rock-salt InAs, at 2 GPa; MS1; mean atomic volume 22.3 A^3/atom [experiment: InAs (F-43m) at ambient pressure: volume = 27.79 Å³/atom (diffraction)]
AuCd2InSe4 in I-42m; AM05; formation energy from the elements -0.35 eV atom⁻¹